Computed values

crystal, symmetry, case, method, remark, result, experiment
Hf2MnNi2, #71, -, DFT-PBEsol, -, formation energy -0.32 eV atom⁻¹, -
HfTiW4N2, #99, superlattice with a 1 + 1 repeat, TM, doubtful: it includes the strain energy of another functional's geometry, formation energy -0.81 eV atom⁻¹, -
NbMoSe4, #160, superlattice with a 4 + 4 repeat, r²SCAN+D3(BJ), -, average DOS within approximately ±0.4 eV of the Fermi level 0.371 states/eV per atom, -
UCo2Ni2Sn, #115, superlattice with a 2 + 2 repeat, DFT-PBEsol, -, mean atomic volume 13.7 Å3/atom, -
WPtAl, #129, -, MACE-MPA-0 (machine-learned potential), -, highest Γ-point phonon frequency of the simulation cell 238.5 cm-1, -
Eu2Li2Te2HF, #11, superlattice with a 2 + 2 repeat, DFT-PBEsol, -, density 6.109 g cm⁻³; mean nearest-neighbour (NN) spacing 2.583 angstrom; lattice constant a 8.443 angstrom; b-axis length 4.214 angstrom; unit-cell edge length c 9.062 angstrom; angle between the a and c axes of the conventional cell 90.05 deg, -
LaRh2Si2O, #139, -, SCAN, -, average DOS within approximately ±0.4 eV of the Fermi level 0.380 states/eV per atom, -
Co4Pt2Cu3Ni3, #25, superlattice with a 1 + 1 repeat, EAM (force field), -, polycrystalline shear modulus in the Voigt-Reuss-Hill approximation 60.85 GPa; modulus of elasticity (Hill average) 163.8 GPa; Poisson's ratio (Hill) 0.346; polycrystalline longitudinal elastic wave velocity vl 4.658 km s⁻¹; polycrystalline shear wave velocity 2.261 km s⁻¹; ΘD (elastic) 334.7 K, -
CsScCdS3, #63, -, DFT-PBEsol, -, formation energy -1.35 eV atom⁻¹, -
YS2, #71, -, revTPSS, -, direction-averaged hole mass mh (harmonic mean) 0.488 m0; median optical excitation energy 5.493 eV, -
Fe2MnPt, P-6m2, -, DFT (r2SCAN), -, total magnetic moment per atom 2.47 μ_B/atom, -
Zr2C, #164, -, PET-OMat-S (machine-learned potential), -, formation energy -0.65 eV atom⁻¹, -
AlB2-type YB2, -, -, DFT (r2SCAN), -, bulk modulus K 167 GPa, -
BaSrCu2Ge4, #12, superlattice with a 2 + 2 repeat, DFT-PBEsol, -, mean atomic volume 21.1 Å3/atom, -
Ru2Ge, #62, -, DFT (r2SCAN), -, mean atomic volume 13.7 Å3/atom, -
Ir3Si2, P-3m1, -, rSCAN, -, computed bandgap energy 0.00 eV, -
Pt2In3, P-3m1, -, hybrid DFT (HSE06), -, average DOS within approximately ±0.4 eV of the Fermi level 0.202 states/eV per atom, -
ZnCdTi2O6, #146, superlattice with a 1 + 1 repeat, WC, -, computed bandgap energy 2.85 eV, -
LaFI2, -, "atomically thin sheet, bilayer, parallel stacking, I over I", HSE06+D3, -, computed bandgap energy 3.77 eV, -
BaLaLuO2, Pmmn, 2 + 2 superlattice, DFT (r2SCAN), -, density 5.200 g cm⁻³; mean nearest-neighbour (NN) spacing 2.549 angstrom; lattice constant a 4.050 angstrom; b-axis length 18.83 angstrom; unit-cell edge length c 8.095 angstrom; avg. distance from La to its 4 NNs 2.374 angstrom, -
W8CoNi, P4/n, 2 + 2 superlattice, DFT-PBEsol, -, total magnetic moment per atom 0.17 μ_B/atom, -
Zr2TiSnS2Se6, #8, superlattice with a 2 + 2 repeat, HSE06+D3(BJ), -, formation energy -1.22 eV atom⁻¹, -
Cs2Pb2AsP, #160, superlattice with a 2 + 2 repeat, TASK, -, computed bandgap energy 0.97 eV, -
InAlSb2, #186, -, DFT (r2SCAN), -, mean atomic volume 30.2 Å3/atom, -
Cu2PdAuSn2, I4mm, 1 + 1 superlattice, DFT (r2SCAN), -, mean atomic volume 17.3 Å3/atom, -
Hf2Zr2C2SeS, #187, superlattice with a 1 + 1 repeat, DFT (LDA), -, average DOS within approximately ±0.4 eV of the Fermi level 0.225 states/eV per atom, -
TlRbLi2TeSe, #25, superlattice with a 3 + 3 repeat, r²SCAN-L, -, direction-averaged hole mass mh (harmonic mean) 0.620 m0, -
SmCoGe, P4/nmm, -, N12, -, average DOS within approximately ±0.4 eV of the Fermi level 2.437 states/eV per atom; spin polarisation in the vicinity of the Fermi level 69.59 %; largest atomic spin magnetic moment 5.538 μ_B, -
TiAu2, P6/mmm, -, DFT-PBEsol, -, mean atomic volume 16.5 Å3/atom, TiAu2 (I4/mmm): volume 16.74 Å³/atom (diffraction)
Hf2AuAl, I4/mmm, -, TPSS, -, average DOS within approximately ±0.4 eV of the Fermi level 0.824 states/eV per atom, -
Mo4AlRuN2, #187, superlattice with a 2 + 2 repeat, rMS-RPBEl, -, average DOS within approximately ±0.4 eV of the Fermi level 0.653 states/eV per atom, -
TaTiCo2Pt2Al2, #10, superlattice with a 2 + 2 repeat, MACE-MPA-0 (machine-learned potential), -, polycrystalline shear modulus in the Voigt-Reuss-Hill approximation 66.56 GPa; modulus of elasticity (Hill average) 179.9 GPa; Poisson's ratio (Hill) 0.351; polycrystalline longitudinal elastic wave velocity vl 5.002 km s⁻¹; polycrystalline shear wave velocity 2.395 km s⁻¹; ΘD (elastic) 331.6 K, -